Computed values

Q: What does AK13 give for K2Rb2SSe [P4mm]?
A: The calculated band gap E_g is 5.7 eV.

Task: estimate the DD-RSH-CAM result for InAlP2 [P3m1] (+3% biaxial strain in the (0001) plane).
Answer: calculated band gap E_g 2.0 eV
When In0.5Al0.5P (zincblende random alloy, F-43m) is measured, the smallest direct gap is 2.6 eV (film, low-temperature optical absorption).

Q: What does HSEsol give for TiRu3Al2 [Cmmm]?
A: The calculated band gap E_g is 0.0 eV.

Task: estimate the HSE06 result for MgZn2Al3 [P2/m].
Answer: calculated band gap E_g 0.0 eV

Q: What does WC give for Ti6Cd2Cu [Fmmm] (ε_[010] = +0.75%, uniaxial)?
A: The calculated band gap E_g is 0.0 eV.

Q: What does HSE06 give for InAl3Ga2N6 [Cm]?
A: The calculated band gap E_g is 3.7 eV.

Q: What does HSE06 give for Co2B [I4/mcm]?
A: The calculated band gap E_g is 0.0 eV.
Measurements on it find a band gap of 0 eV (a metal, no gap).

Q: What does optB88-vdW give for Ni2Ge2STe3 [R3m] (lattice parameters set to Pb2Ge2STe3 values)?
A: The calculated band gap E_g is 0.0 eV.

Task: estimate the LAK result for MnTe2 [P-3m1].
Answer: calculated band gap E_g 0.0 eV

Q: What does CAM-B3LYP give for 2H-Si?
A: The calculated band gap E_g is 3.8 eV.
Experiment gives it a band gap of 1.2 eV (4-layer polytype, optical transmission).

Q: What does PBE0 give for W2SO5 [P4mm] (+0.5% isotropic strain within the (110) plane)?
A: The calculated band gap E_g is 2.3 eV.

Q: What does HSE06+D3(BJ) give for TiSn2Te6 [P-31m]?
A: The calculated band gap E_g is 0.0 eV.